At the HSE level, Mg<sub>3</sub>Nb<sub>2</sub>O<sub>8</sub> [C2/m, No. 12] (-3% strain applied along the [001] axis) shows a volume of 11.6 Å³/atom.

At the HSE level, Pd3HfSe5 [R3] shows a volume of 19.6 Å³/atom.

According to r²SCAN, Ni<sub>2</sub>Si<sub>3</sub> [P6<sub>3</sub>/mmc, No. 194] has a volume of 12.8 Å³/atom.

According to rMS-RPBEl, IrAlO<sub>4</sub> [I4<sub>1</sub>md, No. 109] has a volume of 10.0 Å³/atom.

According to GGA-PBEsol, Rh<sub>3</sub>Pd<sub>3</sub>Zn<sub>3</sub>InGa<sub>2</sub> [Cmm2, No. 35] (external pressure of 8 GPa) has a volume of 13.5 Å³/atom.

At the AM05 level, CaCdAl<sub>4</sub> [F-43m, No. 216] shows a volume of 20.1 Å³/atom.

At the PET-OMat-S (machine-learned potential) level, Sc<sub>2</sub>TaTi<sub>3</sub>Fe<sub>6</sub> [I4mm, No. 107] shows a volume of 13.8 Å³/atom.

Experimentally, unstrained ZnMoO4 (P-1) has a volume of 14.27 Å³/atom (diffraction). According to PET-OMat-S (machine-learned potential), ZnMoO<sub>4</sub> [P2/c, No. 13] (biaxially strained by -1.5% in the (100) plane) has a volume of 11.1 Å³/atom.

At the BLYP level, HfMoGe [Pnma] (+1% biaxial strain in the (010) plane) shows a volume of 18.2 Å³/atom.

At the DFT-LDA level, TiMnTe<sub>4</sub> [P-3m1, No. 164] (external pressure of 2 GPa) shows a volume of 23.7 Å³/atom.

At the r2SCAN+D3(BJ) level, H<sub>2</sub>AlBr<sub>5</sub> [P1, No. 1] shows a volume of 27.4 Å³/atom.

According to AM05, Na<sub>4</sub>Mg<sub>2</sub>Zn<sub>2</sub>Sb<sub>3</sub>As [Fmm2, No. 42] has a volume of 26.4 Å³/atom.

According to rev-vdW-DF2, BaIn<sub>2</sub>TeSe<sub>3</sub> [C2, No. 5] has a volume of 33.8 Å³/atom.

At the GGA-PBEsol level, TiNbO<sub>4</sub> [Cmmm, No. 65] shows a volume of 11.0 Å³/atom.

At the HISS+SOC level, Ca<sub>4</sub>GeSe<sub>5</sub> [I4, No. 79] shows a volume of 25.8 Å³/atom.

According to BLYP, CaPdAg<sub>4</sub> [F-43m, No. 216] has a volume of 21.3 Å³/atom.

At the BLYP level, CdPt<sub>2</sub>In [Pmm2, No. 25] (remark: doubtful) shows a volume of 19.3 Å³/atom.

Experiment gives unstrained AgCNS (C2/c) a volume of 17.71 Å³/atom (diffraction). According to GGA-PBEsol, AgCNS [R3m] (+1.5% uniaxial strain along [1-100]) has a volume of 21.8 Å³/atom.

According to rVV10, TiSnPtSe6 [P3m1] has a volume of 23.9 Å³/atom.

At the WC level, Sr<sub>2</sub>NiAuP<sub>2</sub> [P-6m2, No. 187] shows a volume of 21.3 Å³/atom.

According to r2SCAN+SOC, NaPt2S3 [R-3m] has a volume of 20.6 Å³/atom.

According to MS1, MgCd<sub>3</sub>Te<sub>4</sub> [I-42m, No. 121] has a volume of 34.9 Å³/atom.

At the PET-OMat-S (machine-learned potential) level, YRhPb [P4/nmm, No. 129] shows a volume of 23.6 Å³/atom.

According to PET-MAD-S 1.6 (machine-learned potential), TaTiSi2 [Amm2] has a volume of 14.8 Å³/atom.